Computed values

According to PET-OMat-S (machine-learned potential), MoCdInF6 (P312) (remark: without LO-TO splitting) has a highest zone-center phonon frequency of 460 cm⁻¹.
According to CHGNet 0.3.0 (machine-learned potential), Co2HfSi2 (I4/mmm) (+0.75% (100) biaxial strain) (remark: without LO-TO splitting) has a highest zone-center phonon frequency of 371 cm⁻¹.
At the DFT (PBEsol) level, chalcopyrite CuGaS2 (I-42d) (-2% axial strain in the [110] direction) (remark: without LO-TO splitting) shows a highest zone-center phonon frequency of 362 cm⁻¹. Measurements on unstrained CuGaS2 (chalcopyrite, I-42d) find a highest zone-centre phonon of 372 cm⁻¹ (Raman spectroscopy).
At the DFT (PBEsol) level, Cr5Te (Cmmm) (under 8 GPa pressure) (remark: without LO-TO splitting) shows a highest zone-center phonon frequency of 345 cm⁻¹.
According to PET-OMat-S (machine-learned potential), Ni2STe (P-4m2) (remark: without LO-TO splitting) has a highest zone-center phonon frequency of 406 cm⁻¹.
According to DFT (PBEsol), CaCdZn2S4 (Amm2) (uniaxially strained by +1.5% along [100], zero transverse strain) (remark: without LO-TO splitting) has a highest zone-center phonon frequency of 314 cm⁻¹.
According to DFT (PBEsol), SrCaSb4 (P-1) (remark: without LO-TO splitting) has a highest zone-center phonon frequency of 175 cm⁻¹.
According to DFT (r2SCAN), double perovskite Ba2LuSbO6 (remark: without LO-TO splitting) has a highest zone-center phonon frequency of 757 cm⁻¹.
According to MACE-MPA-0 (machine-learned potential), VWRhNi (Pmmm) (remark: without LO-TO splitting) has a highest zone-center phonon frequency of 231 cm⁻¹.
According to DFT (PBEsol), Mo5RuRhAl (Pmm2) (remark: without LO-TO splitting) has a highest zone-center phonon frequency of 363 cm⁻¹.
According to r²SCAN+D3(BJ), CsTiO6I (P312) (ε_biax = -3% in the (0001) plane, all other strains zero) (remark: without LO-TO splitting) has a highest zone-center phonon frequency of 729 cm⁻¹.
At the DFT (PBEsol) level, tetragonal YC2 (+2% axial strain in the [110] direction) (remark: without LO-TO splitting) shows a highest zone-center phonon frequency of 1650 cm⁻¹.
At the DFT (r2SCAN) level, NiCoO2 (R-3m) (remark: without LO-TO splitting) shows a highest zone-center phonon frequency of 754 cm⁻¹.
At the DFT (PBEsol) level, Cs5K3S2Se2 (Cm) (+2.4% axial strain in the [100] direction) (remark: without LO-TO splitting) shows a highest zone-center phonon frequency of 173 cm⁻¹.
According to hybrid DFT (HSE06), HfPdGeSi (Pmn2_1) (remark: without LO-TO splitting) has a highest zone-center phonon frequency of 362 cm⁻¹.
At the PET-MAD-S 1.6 (machine-learned potential) level, In4S3 (R-3m) (remark: without LO-TO splitting) shows a highest zone-center phonon frequency of 175 cm⁻¹.
According to DFT (PBEsol), Ti3CuAl2 (P3m1) (remark: without LO-TO splitting) has a highest zone-center phonon frequency of 343 cm⁻¹.
At the optB86b-vdW level, B2NP (P-4m2) (remark: without LO-TO splitting) shows a highest zone-center phonon frequency of 899 cm⁻¹.
At the DFT (LDA) level, Ga3AlSb4 (Amm2) (-1.2% uniaxial strain along [001]) (remark: without LO-TO splitting) shows a highest zone-center phonon frequency of 329 cm⁻¹.
According to DFT (r2SCAN), NaLiCuPS4 (I-4) (remark: without LO-TO splitting) has a highest zone-center phonon frequency of 523 cm⁻¹.
At the SG4 level, SrAg2Al3 (P6/mmm) (fixed SrPd2Al3 cell) (remark: without LO-TO splitting) shows a highest zone-center phonon frequency of 382 cm⁻¹.
At the hybrid DFT (HSE06) level, Ru7Pd (Im-3m) (fixed Fe7Pd cell) (remark: without LO-TO splitting) shows a highest zone-center phonon frequency of 298 cm⁻¹.
At the PET-MAD-S 1.6 (machine-learned potential) level, Ca2CdZnSe4 (Amm2) (remark: without LO-TO splitting) shows a highest zone-center phonon frequency of 242 cm⁻¹.
According to DFT (r2SCAN), Hg2GeSiAs4 (I-4) (+1% uniaxial strain along [001]) (remark: without LO-TO splitting) has a highest zone-center phonon frequency of 363 cm⁻¹.